First-principles data

Calculations on ordered InSe0.5S0.5 (R3m, no. 160) (shear strain of +3.38% between the [1-100] and [0001] directions) with DFT-LDA (remark: without LO-TO splitting) yield a top zone-centre optical mode of 272 cm^-1.

Calculations on Li3AlN2 (I41/amd) with PET-OMat-S+D3(BJ) (machine-learned potential) (remark: without LO-TO splitting) yield a top zone-centre optical mode of 1004 cm^-1.

Calculations on Sn3S2Se4 (R3, no. 146) (pressurized to 1 GPa) with PBE+D3(BJ) (remark: without LO-TO splitting) yield a top zone-centre optical mode of 296 cm^-1.

Calculations on Bh-ordered CoPt with SevenNet-l3i5 (machine-learned potential) (remark: without LO-TO splitting) yield a top zone-centre optical mode of 239 cm^-1.

As measured, LiH (Fm-3m) has a highest zone-centre phonon of 592 cm⁻¹ (zone-centre TO phonon). Calculations on LiH (Fm-3m, no. 225) with GGA-PBEsol (remark: without LO-TO splitting) yield a top zone-centre optical mode of 629 cm^-1.

Calculations on Rh2O3 (R-3c) (+3% biaxial strain in the (0001) plane) with r2SCAN+D3(BJ) (remark: without LO-TO splitting) yield a top zone-centre optical mode of 607 cm^-1.

In the lab, unstrained GaAs (F-43m) shows a highest zone-centre phonon of 267.5 cm⁻¹ (zone-centre TO phonon). Calculations on zinc blende GaAs (F-43m, no. 216) ((110)-plane biaxial strain: +0.75%) with bond-order (force field) (remark: without LO-TO splitting) yield a top zone-centre optical mode of 302 cm^-1.

With PET-OMAD-S (machine-learned potential), we obtain for Al2NP (P3m1, no. 156) (+2.4% [1-100] uniaxial strain) (remark: without LO-TO splitting) a top zone-centre optical mode of 635 cm^-1.

Experiment gives MnS (rock salt, Fm-3m) at ambient pressure a highest zone-centre phonon of 185 cm⁻¹ (infrared reflectance). Calculations on α-MnS (Fm-3m, no. 225) (pressurized to 3 GPa) with SevenNet-l3i5 (machine-learned potential) (remark: not the ground state; without LO-TO splitting) yield a top zone-centre optical mode of 222 cm^-1.

With PET-OMat-S (machine-learned potential), we obtain for Cd7ZnSe8 (P3m1) (remark: without LO-TO splitting) a top zone-centre optical mode of 206 cm^-1.

With DFT-LDA, we obtain for TiS2 (P-3m1, no. 164) (remark: without LO-TO splitting) a top zone-centre optical mode of 386 cm^-1.

With r2SCAN+D3(BJ), we obtain for SrCa2F6 (I4/mmm, no. 139) (+2% biaxial strain in (001), no Poisson relaxation) (remark: without LO-TO splitting) a top zone-centre optical mode of 398 cm^-1.

With GGA-PBEsol, we obtain for C-type Lu2Si2O7 (remark: without LO-TO splitting) a top zone-centre optical mode of 1088 cm^-1.

With PET-OMat-S (machine-learned potential), we obtain for K2TaBiO6 (P4/mmm) (remark: without LO-TO splitting) a top zone-centre optical mode of 684 cm^-1.

Calculations on ordered W0.25Mo0.75 (Cmmm, no. 65) with PET-OMAD-S (machine-learned potential) (remark: without LO-TO splitting) yield a top zone-centre optical mode of 251 cm^-1.

When SrTiO3 (cubic perovskite, Pm-3m) at ambient pressure is measured, the highest zone-centre phonon is 546 cm⁻¹ (earlier experimental reports). With GGA-PBEsol, we obtain for SrTiO3 (Pm-3m, no. 221) (pressurized to 20 GPa) (remark: without LO-TO splitting) a top zone-centre optical mode of 650 cm^-1.

Calculations on L10 TaIr with PET-OMat-S (machine-learned potential) (remark: without LO-TO splitting) yield a top zone-centre optical mode of 166 cm^-1.

With r2SCAN meta-GGA, we obtain for NbW (Cmmm, no. 65) (remark: without LO-TO splitting) a top zone-centre optical mode of 231 cm^-1.

Calculations on In2Ga2P3Sb (Amm2) with GGA-PBEsol (remark: without LO-TO splitting) yield a top zone-centre optical mode of 328 cm^-1.

As measured, Si0.75Ge0.25 (diamond-type random alloy, Fd-3m) has a highest zone-centre phonon of 502 cm⁻¹ (film, 300 K, Raman scattering). Calculations on GeSi3 (P3m1) (+0.8% uniaxial strain along [0001]) with MACE-MPA-0 (machine-learned potential) (remark: without LO-TO splitting) yield a top zone-centre optical mode of 398 cm^-1.

With bond-order (force field), we obtain for ordered Cd0.5Zn0.5Te (P3m1, no. 156) (remark: without LO-TO splitting) a top zone-centre optical mode of 225 cm^-1.

With DFT-LDA, we obtain for a sheet of SnS2 (+1.5% biaxial strain in its plane) (remark: without LO-TO splitting) a top zone-centre optical mode of 350 cm^-1.

With SevenNet-0 (machine-learned potential), we obtain for ordered Ta0.5Nb0.5P (P-3m1, no. 164) (remark: without LO-TO splitting) a top zone-centre optical mode of 347 cm^-1.

With GFN1-xTB (tight binding), we obtain for ordered Sn0.125Si0.875 (R3, no. 146) (remark: without LO-TO splitting) a top zone-centre optical mode of 462 cm^-1.